{"formula": "gamma-VH₂", "sg": "#225", "xc": "DFT-PBEsol", "volume [Å³/atom]": 6.0, "measured": "volume = 6.49 Å³/atom (diffraction)"}
{"formula": "L12-ordered Fe₃Pd", "case": "P = 3 GPa, initial space group P4/mmm", "xc": "DFT-PBE", "volume [Å³/atom]": 12.7, "measured": "Fe3Pd (Pm-3m) at ambient pressure: volume = 13.91 Å³/atom (diffraction)"}
{"formula": "Ba₂LaAg₃O₆", "sg": "#123", "xc": "DFT-PBEsol", "remark": "doubtful", "density of states within about 0.4 eV of the Fermi level [states/eV per atom]": 0.132}
{"formula": "GeSiO₄", "sg": "#65", "xc": "GLLB-SC", "theoretical band gap [eV]": 5.37}
{"formula": "TiVMoN3", "sg": "P3m1", "case": "at 6 GPa", "xc": "DFT-PBE", "lattice constant a [Å]": 2.931, "lattice constant c [Å]": 7.502, "density [g/cm³]": 7.042, "mean distance to the nearest neighbour [Å]": 2.080, "shortest distance from V to its first shell of neighbours [Å]": 2.026, "longest distance from V to its first shell of neighbours [Å]": 2.099}
{"formula": "PdReS4", "sg": "P2/m", "xc": "DFT (LDA)", "lowest optical phonon at the zone centre (negative if imaginary) [cm⁻¹]": 103.2}
{"formula": "B2 CuTi", "sg": "Pm-3m", "xc": "DFT-PBEsol", "remark": "doubtful", "magnetic moment [μB/atom]": 0.43}
{"formula": "Cd4S3Se", "sg": "P3m1", "case": "-0.5% biaxial strain in the (0001) plane", "xc": "DFT-PBE", "remark": "doubtful", "static dielectric constant": 10.4}
{"formula": "AlGaB₂P₄", "sg": "#111", "xc": "DFT-PBEsol", "volume [Å³/atom]": 15.6}
{"formula": "FeCo₂Ga₂", "sg": "#51", "xc": "DFT-PBE", "lattice constant a [Å]": 4.876, "lattice constant b [Å]": 3.935, "lattice constant c [Å]": 6.880}
{"formula": "BSbO₄", "sg": "#141", "xc": "DFT-HSE06", "theoretical band gap [eV]": 3.43}
{"formula": "Mo₂S₃Se", "sg": "#156", "case": "+3.6% [112̄0]/[0001] shear strain", "xc": "GFN1-xTB (tight binding)", "remark": "doubtful: it relaxed to a cell whose proportions differ from the given one's by over 8%; without LO-TO splitting", "highest zone-center phonon [cm-1]": 398}
{"formula": "GaAl₂P₂As", "sg": "#8", "case": "(001) biaxial strain, ε = +3%", "xc": "DFT-PBE", "energy relative to the unstrained cell [meV/atom]": 19.85, "mean in-plane stress, positive in tension [GPa]": 4.695}
{"formula": "Ca2FeI6", "sg": "Fm-3m", "case": "on the lattice of Sr2FeI6", "xc": "DFT (LDA)", "mean distance to the nearest neighbour [Å]": 2.782, "mean distance from the Ca site to its 12 nearest neighbours [Å]": 3.683}
{"formula": "rutile SnO₂", "sg": "#136", "xc": "DFT (LDA)", "remark": "without LO-TO splitting", "highest zone-center phonon [cm-1]": 749, "measured": "highest zone-centre phonon = 776 cm⁻¹ (rutile, single crystal, B2g, Raman)"}
{"formula": "Sn2SeTe", "sg": "R-3m", "xc": "DFT-PBE", "volume [Å³/atom]": 30.1}